According to r2SCAN+rVV10, SrLaSbTe (P4/mmm) has a mean atomic volume of 35.8 A^3/atom.
At the DFT-r2SCAN level, CsPd2Ag (R-3m) shows a mean atomic volume of 22.3 A^3/atom.
At the r2SCAN+rVV10 level, EuTl2As2 (R-3m) shows a mean atomic volume of 29.0 A^3/atom.
According to DFT-r2SCAN, CsNa2PO4 (Cmcm) has a mean atomic volume of 16.3 A^3/atom.
According to DFT-r2SCAN, RhF2 (P21/c) has a mean atomic volume of 13.1 A^3/atom.
At the DFT-PBE level, ScAg2Al (Fm-3m) shows a mean atomic volume of 18.0 A^3/atom. Experimentally, ScAg2Al (Fm-3m) has a volume of 17.68 Å³/atom (diffraction).
According to r2SCAN+rVV10, ThGeSe (P21/m) has a mean atomic volume of 24.2 A^3/atom.
At the DFT-r2SCAN level, Sr2MgNi2 (P4/mbm) shows a mean atomic volume of 24.6 A^3/atom.
At the rev-vdW-DF2 level, zinc chloride (R-3m) shows a mean atomic volume of 21.3 A^3/atom. In the lab, ZnCl2 (P21/c) shows a volume of 25.10 Å³/atom (diffraction).
According to DFT-PBE, Pt6Pb2P (I4/mmm) has a mean atomic volume of 18.4 A^3/atom.
According to r2SCAN+rVV10, barium imide (Cmcm) has a mean atomic volume of 17.8 A^3/atom.
At the r2SCAN+rVV10 level, RbRh2As2 (I4/mmm) shows a mean atomic volume of 22.1 A^3/atom.
At the DFT-r2SCAN level, ScHfF7 (Cmmm) shows a mean atomic volume of 13.8 A^3/atom.
According to DFT-r2SCAN, Cu5Sn2S7 (C2) has a mean atomic volume of 19.5 A^3/atom. Measurements on it find a volume of 19.59 Å³/atom (293 K, diffraction).
At the DFT-r2SCAN level, BaAg2S2 (I41/amd) shows a mean atomic volume of 26.8 A^3/atom. In experiments on BaAg2S2 (P-3m1), the volume is 23.97 Å³/atom (diffraction).
At the DFT-r2SCAN level, RuRh2Ge2 (P3m1) shows a mean atomic volume of 15.0 A^3/atom.